Simulation summary

the reaction Mo(CH2CHCH2)Cp(CO)2* + H* → Mo(CH2CHCH2)(CO)2* + CpH* on Mo(110) precovered with 4.6 H per nm² (lateral cell area: 1.75 nm²) was studied in harmonic transition-state theory on rev-vdW-DF2 (remark: this method missed its lab check on clean surfaces' barriers; a bond is so stretched that an adsorbate may be little more than its pieces; an adsorbed state may be short-lived; the barrier may be far too high, as the path may not begin at the reactant's lowest pose; the barrier may be too low, as DFT didn't follow the whole path; DFT didn't follow the whole path; may be too fast, as any rise to the separated fragments isn't counted), where its log10 of the site-normalized forward rate constant in s⁻¹ at unit coverages, 200 °C equals -18.5, its log10 of the site-normalized forward rate constant in s⁻¹ at unit coverages, 300 °C equals -12.9 and its log10 of the site-normalized forward rate constant in s⁻¹ at unit coverages, 400 °C equals -9.0. YNiC2 in Amm2 (a is the shortest and c the longest lattice vector) was studied in r2SCAN (remark: the lattice has imaginary phonons at 295 K in one or more functionals), where its lattice constant a equals 3.612 Å, its unit cell dimension b equals 4.483 Å and its lattice parameter c equals 5.981 Å. Measurements on it find a = 3.572, b = 4.507, c = 6.032 Å (single crystal, 320 K, single-crystal X-ray diffraction, on the paper's own axes). the reaction MnCl(g) + e⁻ → Mn⁺(g) + Cl⁻(g) + e⁻ was studied in B2GP-PLYP-D3(BJ)//ωB97X-D3(BJ) (remark: not checked against measurements), where its thermodynamic threshold (T = 0 K) equals 7.26 eV. A C atom (bonded to 3 H and Si; C-Si 1.87 Å; one of 3 alike) of intact adsorbed SiMe4 on bare (111)-oriented rhodium surface (θ = 1.01 nm⁻²) was studied in PBEsol ΔSCF on r²SCAN+rVV10 geometries (remark: its lab check passed, but had no case like this; the hole is probably overscreened in this small cell; a charge-transfer final state, so the main line may lie higher), where its carbon 1s electron binding energy below the Fermi level after calibration against a single experimental peak equals 284.36 eV. An O atom (neighbours Ga at 1.92 Å (which has 5 O), Zn at 1.98 Å (5 O), Zn at 2.02 Å (4 O), In at 2.24 Å (6 O)) in InGaZnO4 (amorphous) (defect-free quenched model 7 in its rearranged, lower-energy state, convolved with a 1 eV broadening function, energy axis calibrated on the observed ZnO peak) was studied in LAK with a full core hole on r²SCAN geometries (remark: such values missed their lab check; a learned potential made the glass), where its O K-edge absorption threshold (taken at a cross-section of 0.25 Mb) equals 532.08 eV, its centroid energy of the O K-edge absorption spectrum between 528 and 548 eV equals 538.76 eV, its X-ray absorption peak energy E_p (O K edge, 1st of 3 peaks) equals 534.7 eV, its O K-edge photoabsorption peak location (no. 2 of 3) equals 538.5 eV and its photon energy at the 3rd of 3 O K-edge absorption maxima equals 541.5 eV. Within r²SCAN+rVV10//rev-vdW-DF2, Hf7P4 in C2/m (remark: not checked against measurements) is found to have a ΔH_f(298 K) from Hf(s) and P(s, black), harmonic approximation of -1.190 eV per atom. Within ωB97M-V//r²SCAN+rVV10, β-phase Si3N4(0001) with 6.0 OH and 6.0 NH per square nanometre and HfCl4 adsorbed on it (0.67 intact molecules per nm²) (remark: not checked against measurements; the surface is metastable, as it has a lower form; a bond of the surface opens) is found to have an E_ad (negative values indicate attraction to the surface) of -1.57 eV. Within transition-state theory on optB88-vdW//r²SCAN+rVV10, tricarbonyl(1,3-cyclohexadiene)ruthenium adsorbed on bare Cu(111) (0.88 nm² cell) (remark: not checked against measurements; a lower, reacted state exists) is found to have an Arrhenius parameter E_a of molecular desorption at 250 °C of 0.61 eV, a log10 of the molecular desorption rate constant in s⁻¹ at 150 °C of 11.1 and a log10 of the molecular desorption rate constant in s⁻¹ at 250 °C of 12.5.